Computed values

1. Pd3Na2P3 (Immm, #71): r2SCAN volume 17.3 Å³/atom
2. NiCe2Ge3 (P6/mmm, #191): r2SCAN volume 21.3 Å³/atom
3. AgTe2 (Pa-3, #205): r2SCAN+rVV10 volume 28.1 Å³/atom
4. KYSiS4 (P21): r2SCAN volume 24.8 Å³/atom
5. PbSr26O27 (Fm-3m, #225): r2SCAN0 volume 17.0 Å³/atom
6. Pd8Y (I4/mmm, #139): r2SCAN volume 15.9 Å³/atom
7. DySCl (P21/c): r2SCAN+rVV10 volume 24.1 Å³/atom
8. CuY3O6 (P-1, #2): r2SCAN volume 12.9 Å³/atom
9. Sr3B2N4 (Pm-3m, #221): r2SCAN volume 16.5 Å³/atom
10. orthorhombic silicon diselenide: r2SCAN+D4 volume 28.4 Å³/atom; vs experiment: volume = 28.25 Å³/atom (diffraction)
11. SnSc2O5 (C2/c, #15): HSE06 volume 13.3 Å³/atom
12. CuBi16Sr7O48 (C2/m, #12): HSE06 volume 15.6 Å³/atom
13. Cs3OCl (Pnma): r2SCAN+rVV10 volume 33.2 Å³/atom; vs experiment: volume = 34.30 Å³/atom (diffraction)
14. SnCdCu2TeS3 (Cm, #8): r2SCAN volume 23.2 Å³/atom
15. Gd3CuO6 (Cmc21): r2SCAN volume 13.8 Å³/atom
16. Zr2Sb2H (P-4m2, #115): r2SCAN+rVV10 volume 19.1 Å³/atom
17. Ba16FeGe15Si16 (R3): r2SCANh volume 26.6 Å³/atom
18. Bi2Sr (P21/m, #11): r2SCAN volume 34.7 Å³/atom
19. RuZn12Cd3Se16 (I-42m, #121): r2SCAN volume 23.8 Å³/atom
20. SnAc2Te (I41/amd, #141): r2SCAN+rVV10 volume 38.8 Å³/atom
21. Al3AuHf2 (R-3m, #166): r2SCAN volume 17.2 Å³/atom
22. VKSi2O6 (C2/c, #15): r2SCAN+U volume 11.4 Å³/atom
23. Y12Si5S28 (P1, #1): r2SCAN+rVV10 volume 20.9 Å³/atom
24. NbSeBr3 (P2/c, #13): r2SCAN+rVV10 volume 28.3 Å³/atom; vs experiment: volume = 28.31 Å³/atom (293 K, diffraction)
25. strontium lutetium oxide (Cmcm, #63): r2SCAN volume 14.2 Å³/atom
26. LiSc3Ru2 (P-3m1): r2SCAN volume 16.9 Å³/atom
27. Ga3Tb (P63/mmc, #194): r2SCAN volume 19.2 Å³/atom; vs experiment: Ga3Tb (Pm-3m): volume = 19.67 Å³/atom (diffraction)
28. ZrSc3Si8 (Pmm2, #25): r2SCAN volume 16.8 Å³/atom
29. Mo8AlCa7O32 (P1, #1): r2SCANh volume 12.6 Å³/atom
30. vanadium (C2/m, #12), spin polarization neglected: r2SCAN volume 38.7 Å³/atom; vs experiment: V (Im-3m): volume = 13.89 Å³/atom (diffraction)
31. Sc3C2 (R-3m, #166): r2SCAN+rVV10 volume 16.7 Å³/atom
32. Ta6Mg4O19 (I23, #197): r2SCAN+rVV10 volume 11.8 Å³/atom